Computed values

[DFT (PBE)] rocksalt HgTe in No. 225: volume = 29.0 Å³ per atom [experiment: HgTe (F-43m): volume 34.01 Å³/atom (diffraction)]
[PBE+D3(BJ)] Sn3SiS8 in No. 164: density = 4.162 g/cm³, mean distance to the nearest neighbour = 2.518 Å, lattice constant a = 3.566 Å, lattice constant c = 23.22 Å, mean distance from the S site to its 3 nearest neighbours = 2.518 Å
[DFT (PBEsol)] Co2ZrV2 in I4/mmm: longitudinal speed of sound in a polycrystal = 5.683 km/s, transverse speed of sound in a polycrystal = 2.496 km/s, elastic Debye temperature = 346.0 K
[PET-OMat-S (machine-learned potential)] CoCu2 in No. 225: longitudinal speed of sound in a polycrystal = 4.052 km/s, transverse speed of sound in a polycrystal = 1.216 km/s, elastic Debye temperature = 171.8 K
[PET-MAD-S 1.6 (machine-learned potential)] Ba2SrPbO in No. 123, (001) plane strained biaxially by +3.6% (remark: without LO-TO splitting): highest zone-center phonon frequency = 220 cm⁻¹
[DFT (r2SCAN)] BiFeS3 in No. 160, at a pressure of 8 GPa (remark: doubtful): net magnetic moment = 0.51 μB per atom
[DFT (LDA)] Ru4GeSi3 in No. 146: computed smallest direct gap = 0.284 eV
[RPBE] La4O4SSe in P2/m: hole mass (harmonic mean over directions) = 1.320 m_e
[DFT (r2SCAN)] CdMnSb2 in No. 129 (remark: doubtful): density of states within about 0.2 eV of the Fermi level = 0.368 states/eV per atom
[PET-OMat-S (machine-learned potential)] LiMnRhO4 in No. 74, -2% [100] uniaxial strain: volume = 10.6 Å³ per atom
[DFT (PBEsol)] Ge3N2P2 in No. 11 (remark: without LO-TO splitting): highest zone-center phonon frequency = 835 cm⁻¹
[HSE06@PBE] SiO2 in I4/mcm: computed band gap = 6.63 eV [experiment: SiO2 (phase not stated): band gap 9.0 eV (300 K)]
[CHGNet 0.3.0 (machine-learned potential)] MnP-type PtSi, +4.5% shear deformation between [001] and [100]: energy relative to the unstrained cell = 2.985 meV/atom, shear stress = 1.332 GPa
[DFT (PBEsol)] YAlO3 in No. 62, under uniaxial strain of +2% in the [001] direction, other dimensions fixed: hole mass (harmonic mean over directions) = 0.980 m_e, energy relative to the unstrained cell = 4.283 meV/atom, uniaxial stress, positive in tension = 7.138 GPa
[PET-OMAD-S (machine-learned potential)] Pt2NCl in No. 115: shear modulus (Hill average) = 21.83 GPa, Young's modulus (Hill average) = 62.25 GPa, elastic constant C11 = 194.6 GPa, elastic constant C12 = 74.85 GPa, elastic constant C13 = 123.6 GPa, elastic constant C33 = 271.1 GPa
[DFT (r2SCAN)] GaInO3 in C2/m: computed band gap = 2.14 eV [experiment: band gap 3.3 eV (β-Ga2O3 type, approximate)]